cubic Sr2HfSnO6 [Fm-3m, cubic] by HSE06 hybrid DFT -> calculated minimum vertical band gap 5.751 eV
orthorhombic Pd2NiF6 [Cmce, orthorhombic] by PBE+U -> heat of formation -1.65 eV/atom
β-NiAl, uniaxially strained by -2% along [111] by DFT (PBE) -> atomic volume 11.9 Å^3/atom [lab value: unstrained NiAl (Pm-3m): volume = 11.96 Å³/atom (diffraction)]
rhombohedral Sb [R-3m] by r2SCAN meta-GGA (remark: doubtful) -> density of electronic states g(E) within roughly 0.2 eV on either side of the Fermi level 0.056 states/eV per atom
rutile SnO2 [P4_2/mnm, tetragonal], uniaxially strained by -3% along [001] by HSE06@PBE -> calculated minimum vertical band gap 2.932 eV [lab value: SnO2 (P42/mnm): band gap = 3.5 eV (n-type electrode)]
1T-HfS2 [P-3m1, trigonal], +0.5% biaxial strain parallel to (0001) by GW (G0W0 from PBE) -> calculated bandgap 1.81 eV [lab value: unstrained HfS2 (P-3m1): band gap = 1.9 eV]
monoclinic KLiMn3O6 [C2, monoclinic] by r2SCAN+rVV10 -> max. atomic spin moment ms 3.671 Bohr magnetons
hexagonal In2PCl [P-6m2, hexagonal] by DFT-LDA -> calculated minimum vertical band gap 0.503 eV
tetragonal Sn3GeSe4 [P4/mmm, tetragonal] by r2SCAN meta-GGA -> atomic volume 26.0 Å^3/atom
LaRh2InSb [I4mm] by DFT (PBE) -> calculated bandgap 0.00 eV
hexagonal InScO3 [P6_3/mmc, hexagonal], +0.5% biaxial strain parallel to (0001) by MACE-MPA-0 (machine-learned potential) -> ΔE vs. the undeformed cell 0.630 meV/atom, mean in-plane normal stress in the tension-positive convention 1.515 GPa
monoclinic SnSiGe [Cm, monoclinic], +1.6% biaxial strain parallel to (100) by DFT (PBE) (remark: without LO-TO splitting) -> highest Γ-point phonon frequency 368 1/cm
cubic IrAg3N [Pm-3m, cubic] by DFT (PBEsol) -> density of electronic states g(E) within roughly 0.2 eV on either side of the Fermi level 0.775 states/eV per atom
orthorhombic LiC [Immm, orthorhombic] by r2SCAN meta-GGA -> lattice parameter a 3.610 Å, cell length b 4.822 Å, unit cell dimension c 5.358 Å, density 1.349 g/cm^3, mean nearest-neighbour distance 1.723 Å [lab value: a = 3.652, b = 4.831, c = 5.434 Å (diffraction, on the paper's own axes), density = 1.3 g/cm³ (orthorhombic)]
wurtzite SnC [P6_3mc, hexagonal] by PW91 -> calculated bandgap 0.97 eV
tetragonal YSc2In2N5 [I4mm, tetragonal] by SevenNet-l3i5 (machine-learned potential) -> atomic volume 12.9 Å^3/atom
orthorhombic In3P2As [Imm2, orthorhombic] by r2SCAN+D3(BJ)-ATM (remark: doubtful) -> low-frequency dielectric constant 13.4
tetragonal Fe7CoNi6 [P4/mmm, tetragonal], uniaxially strained by +2.4% along [001] by r2SCAN meta-GGA -> magnetic moment per atom 1.79 μB/atom
rhombohedral PbSnI6 [R3, rhombohedral], uniaxially strained by -1.6% along [11-20] by MACE-MPA-0+D3(BJ) (machine-learned potential) -> atomic volume 41.3 Å^3/atom
rhombohedral AgCu5Al2 [R-3m, rhombohedral] by PET-OMAD-S (machine-learned potential) -> minimum optical phonon frequency ω_min at the Γ point (imaginary modes negative) 65.11 1/cm
monoclinic NaOH by GW (G0W0 from PBE) -> calculated minimum vertical band gap 5.930 eV
La2Cr2Fe15 [R-3m] by DFT (PBE) -> max. atomic spin moment ms 2.210 Bohr magnetons
YSc6InN8 [C2/m], +2.4% uniaxial strain along [001], other dimensions held by DFT (PBE) -> calculated bandgap 0.41 eV
monoclinic NaFeF4 [P2_1/c, monoclinic] by PBE+U -> lattice parameter a 8.060 Å, cell length b 5.415 Å, unit cell dimension c 7.644 Å, lattice parameter β (conventional cell) 102.2 deg [lab value: a = 7.908, b = 5.351, c = 7.531 Å (diffraction, on the paper's own axes)]
tetragonal Fe9Ga2Al [I4/mmm, tetragonal] by WC -> density of electronic states g(E) within roughly 0.4 eV on either side of the Fermi level 0.942 states/eV per atom, spin polarization around the Fermi energy -37.27 %, max. atomic spin moment ms 2.436 Bohr magnetons
Al3N2As [P3m1], on the lattice of Al3N2P by DFT (PBE) -> mean nearest-neighbour distance 1.970 Å, average As-site bond length (4 nearest neighbors) 2.346 Å
hexagonal GdAgGe [P-62m, hexagonal] by PET-OMat-S (machine-learned potential) -> atomic volume 21.6 Å^3/atom [lab value: volume = 20.92 Å³/atom (diffraction)]
rhombohedral BiFeO3 [R3c] by rSCAN (remark: doubtful: it includes the strain energy of another functional's geometry) -> heat of formation -1.51 eV/atom
monoclinic Ag3In2CoO6 [C2/m, monoclinic] by DFT-LDA (remark: doubtful: the gap is so narrow that the bands may be inverted) -> hole conductivity effective mass (directional harmonic mean) 1.387 m_e
cubic AgIn [Pm-3m, cubic], in the AgCd lattice by r2SCAN meta-GGA -> calculated bandgap 0.00 eV
trigonal Hf2SSe2Te [P3m1, trigonal] by rev-vdW-DF2 -> atomic volume 25.4 Å^3/atom
GeSi4C5 [R3m], at 2.5 GPa by SevenNet-l3i5 (machine-learned potential) -> atomic volume 11.3 Å^3/atom